Simulation summary

GeTeSe₄ in Cmmm, no. 65, at 3 GPa by LDA => calculated E_g 0.00 eV
Ba2ZrHfO6 in P4/mmm, started as P4mm by HSE06@PBE => calculated E_g 5.11 eV
KPbCO3F in P-6m2 by GW (G₀W₀@PBE) => calculated E_g 5.21 eV
cubic BaTiO₃, +1% uniaxial deformation along [001] by GW (G₀W₀@PBE) => calculated E_g 2.99 eV; vs experiment: unstrained BaTiO3 (Pm-3m): band gap = 3.41 eV (thermal gap from high-temperature equilibrium conductivity (above 600 C), conductivity minimum vs PO2)
YSb in Fm3̄m, no. 225, in the unit cell of YAs by PBE => calculated E_g 0.00 eV
SnHfSi₂O₈ in Imm2, no. 44 by HSE06@PBE => calculated E_g 4.84 eV
SnSiTe, ultrathin sheet by HSE06 => calculated E_g 0.00 eV
In₂PSb in P4/mmm, no. 123 by MS2 => calculated E_g 0.00 eV
SnSi3 in P-4m2 by HSE06 => calculated E_g 0.71 eV
Ga2AlN3 in P3m1, +2.4% biaxial strain in the (10-10) plane, other dimensions held by HSE06@PBE => calculated E_g 2.96 eV; vs experiment: Ga2AlN3 (alloy, P63mc): band gap = 4.09 eV (film, photoluminescence peak)
Ge₂Si in C2/m, no. 12, +1% biaxial strain parallel to (001) by GW (G₀W₀@PBEsol) => calculated E_g 0.74 eV
Ge₃Si₃N₈ in R3, no. 146, -2.4% biaxial strain parallel to (0001) by LDA => calculated E_g 3.13 eV